DFT results

Compound & Symmetry & System & Theory & Remark & Result & measured \\
\hline
PdCN2 & P6_3/mmc & - & PBEsol+SOC & doubtful: a missing or small moment may come from starting with too little spin, or none & average DOS within approximately ±0.4 eV of the Fermi level 0.329 states/eV per atom & - \\
Cu2BiSbS2Cl4 & Amm2 & - & BEEF-vdW & - & calculated smallest direct gap 0.632 eV & - \\
CsMgIrCl6 & P312 & - & r2SCAN & doubtful & electron effective mass 5.09 m_e & - \\
Rb2Sn2AsBi & P3m1 & - & TPSSh & - & calculated Eg 0.5 eV & - \\
CePt & Cmcm & - & LDA & - & net spin moment 0.2 μ_B/atom & - \\
W2Sn2S5Se3 & P3m1 & - & HSE06 & doubtful: it includes the strain energy of another functional's geometry & E_f -0.3 eV per atom & - \\
BaLuAgS3 & Cmcm & (001) biaxial strain, ε = +1% & r2SCAN & - & maximum distance from Ag to its first-shell neighbors 2.535 Å; out-of-plane strain normal to (001) -0.533 % & - \\
CH7N7O4 & Pc & - & HSE06+D3 & - & a-axis length 3.481 Å; b 7.284 Å; length of lattice vector c 13.75 Å; crystallographic density Dx 1.730 g/cm3; average nearest-neighbour interatomic distance 1.114 Å; angle between the a and c axes of the conventional cell 94.10 degrees & a = 3.599 Å (single crystal, 293 K, single-crystal X-ray diffraction, on the paper's own axes) \\